{"compound": "K2HgPbO4", "space_group": "No. 10", "method": "HSE", "calculated smallest direct gap [eV]": 1.491}
{"compound": "CaZn4O5", "space_group": "No. 12", "method": "HSE", "calculated smallest direct gap [eV]": 3.207}
{"compound": "Cs5AuO2Te", "space_group": "No. 123", "method": "HSE", "calculated smallest direct gap [eV]": 2.241}
{"compound": "Ba2MgSeO6", "space_group": "No. 225", "system": "lattice fixed to that of Ba2MgTeO6", "method": "M06", "calculated smallest direct gap [eV]": 3.252}
{"compound": "BeZnTe2", "space_group": "P3m1", "method": "optPBE-vdW", "calculated smallest direct gap [eV]": 1.728}
{"compound": "Be2Mg2STe3", "space_group": "Pmm2", "method": "HSE", "calculated smallest direct gap [eV]": 2.358}
{"compound": "stannite-type Cu2CdSnS4", "system": "at a pressure of 1.5 GPa", "method": "TASK", "calculated smallest direct gap [eV]": 0.916, "observed": "Cu2CdSnS4 (tetragonal, I-42m) at ambient pressure: band gap = 1.39 eV"}
{"compound": "Li4RaSb2", "space_group": "No. 166", "system": "+1% biaxial (0001) strain at constant perpendicular cell length", "method": "HSE", "calculated smallest direct gap [eV]": 1.598, "strain energy Es [meV per atom]": 1.289, "average of the two in-plane principal stresses (tension taken as positive) [GPa]": 0.790}
{"compound": "ZnIn2SnN4", "space_group": "No. 121", "method": "PBE0", "calculated smallest direct gap [eV]": 1.531}
{"compound": "TlTeS", "space_group": "P1", "method": "MS1", "calculated smallest direct gap [eV]": 1.186}
{"compound": "AlBNP", "space_group": "No. 156", "method": "mTASK", "calculated smallest direct gap [eV]": 2.367}
{"compound": "SnZnS2", "space_group": "No. 186", "method": "r²SCAN", "calculated smallest direct gap [eV]": 1.895}
{"compound": "Al2TeSe4", "space_group": "I4/m", "method": "DD-PBE0", "calculated smallest direct gap [eV]": 2.521}
{"compound": "SrInClBr2", "space_group": "P21/m", "system": "+1.2% biaxial strain in the (001) plane", "method": "r²SCAN", "calculated smallest direct gap [eV]": 3.330}
{"compound": "cubic AlN", "space_group": "No. 216", "system": "at a pressure of 6 GPa", "method": "TASK", "calculated smallest direct gap [eV]": 6.167, "observed": "AlN (F-43m): smallest direct gap = 5.93 eV (film, spectroscopic ellipsometry)"}
{"compound": "MgSiO3", "space_group": "No. 72", "method": "GW (G0W0@r2SCAN)", "calculated smallest direct gap [eV]": 7.825, "observed": "MgSiO3 (enstatite, Pbca): band gap = 8.8 eV (300 K, normal-incidence specular reflectance)"}